DFT results

formula & symmetry & case & theory & result & experiment \\
\hline
face-centered cubic Au & - & - & TPSS & density of states within about 0.2 eV of the Fermi level 0.283 states/eV per atom; mean Fermi velocity 13.48 10⁵ m/s; shear modulus (Hill average) 26.94 GPa; Young's modulus (Hill average) 76.66 GPa; elastic constant C11 184.4 GPa; elastic constant C12 155.5 GPa & shear modulus = 28 GPa (hard), Young's modulus = 82.7 GPa (fcc), C11 = 190 GPa, C12 = 157 GPa (fcc) \\
TiSnS4 & Imma & +0.75% biaxial strain in the (100) plane & DFT-PBE & energy relative to the unstrained cell 0.540 meV/atom; mean in-plane stress, positive in tension 0.638 GPa & - \\